DFT results

According to HSE, K2Zr2O5 in C2/m (at the lattice parameters of K2Ti2O5) has a theoretical min. direct gap of 5.524 eV and a median energy of optical transitions of 10.62 eV.
According to B3LYP, OF2 in I41/amd (at 0.5 GPa) has a theoretical min. direct gap of 5.611 eV.
According to HSE, B2Al2NP3 in P3m1 has a theoretical min. direct gap of 0.497 eV.
At the HSE level, CdInPS in R3m shows a theoretical min. direct gap of 1.604 eV, a G_VRH of 27.34 GPa, a polycrystalline Young's modulus (Hill) of 71.90 GPa, a C11 of 108.5 GPa, a C12 of 45.68 GPa and a C13 of 39.55 GPa.
According to r2SCAN0, V2O5 (vanadium pentoxide) in Pbam (at the lattice parameters of Ta2O5) has a theoretical min. direct gap of 3.409 eV. In experiments on unstrained V2O5 (Pmmn), the smallest direct gap is 2.3 eV (powder, diffuse reflectance).
According to LDA, Ba4SiBr4 in C2/m (at the lattice parameters of Ba4SiCl4) has a theoretical min. direct gap of 0.241 eV.
At the GW (G₀W₀@HSE06) level, Ag3AsO4 (silver arsenate) in R3c (+0.5% uniaxial strain parallel to [11-20]) shows a theoretical min. direct gap of 1.954 eV. Experimentally, unstrained Ag3AsO4 (P-43n) has a band gap of 1.6 eV (powder).
At the PBE0@PBE level, ordered GaSe0.5S0.5 in P-6m2 shows a theoretical min. direct gap of 2.724 eV.
According to HSE, Cu2GaAlS4 in I-4 (+1.5% uniaxial strain parallel to [110]) has a theoretical min. direct gap of 2.603 eV, a harmonic mean of the directional hole effective masses of 0.654 m₀ and an elastic strain energy of 1.159 meV/atom.
According to LDA, HfSnPt2Se8 in P2/m has a theoretical min. direct gap of 0.712 eV.
According to HSE, Cs2RbKCd4P4 in C2/m ((010) biaxial strain, ε = +2%) has a theoretical min. direct gap of 0.838 eV.
According to MS0, SbSO in I4/mmm (at the lattice parameters of SbSeO) has a theoretical min. direct gap of 0.770 eV.